With WC, we obtain for Mg2Cd4S4TeSe (space group Cm) a calculated energy gap of 0.49 eV.
Calculations on Cd4SeTe3 (space group R3m) with DFT (r2SCAN) (remark: doubtful: it includes the strain energy of another functional's geometry) yield an enthalpy of formation of -0.59 eV/atom.
Calculations on TaPd3 (space group Pmmn) with MACE-MPA-0 (machine-learned potential) yield a V/N of 15.5 A^3/atom. Experimentally, TaPd3 (I4/mmm) has a volume of 15.01 Å³/atom (diffraction).
Calculations on BaSrZn2Si2 (space group P4mm) with DFT (LDA) (remark: doubtful: it includes the strain energy of another functional's geometry) yield an enthalpy of formation of -0.39 eV/atom.
With DFT (r2SCAN), we obtain for NiIrGe2 (space group Pmc2_1) (superlattice, 1/1 stacking) an average distance d_avg from Ir to the 10 nearest atoms of 2.663 Å.
With OFR2, we obtain for NbMoN (space group P4/nmm) (remark: doubtful: it includes the strain energy of another functional's geometry) an enthalpy of formation of -0.94 eV/atom.
Calculations on Lu2SbBi (space group R-3m) with hybrid DFT (HSE06) yield an enthalpy of formation of -1.09 eV/atom.
With DFT (PBEsol), we obtain for Y2MoO2 (space group I4/mmm) an elastic stiffness coefficient c44 of 29.55 GPa, a highest Γ-point phonon frequency of the simulation cell of 525.6 cm⁻¹, a max. atomic spin moment ms of 2.838 μ_B, a ν (Hill average) of 0.309, a polycrystalline P-wave velocity of 4.831 km/s and a S-wave velocity of the polycrystalline material of 2.538 km/s.
Calculations on MgTiO3 (space group Cmcm) with DFT (r2SCAN) yield a V/N of 9.7 A^3/atom. In experiments on MgTiO3 (R-3), the volume is 10.25 Å³/atom (diffraction).
With PET-MAD-S 1.6 (machine-learned potential), we obtain for Sn4SPoTe2 (space group Fmm2) an enthalpy of formation of -0.25 eV/atom.
With BLYP, we obtain for RuSb (space group Pnma) a calculated energy gap of 0.00 eV. As measured, RuSb (Pnma) has a band gap of 0 eV (a metal, no gap).
With vdW-DF2, we obtain for ZrTiSi4 (space group C2/m) (superlattice, 2/2 stacking) a density of states within about 0.4 eV of the Fermi energy of 0.298 states/eV per atom.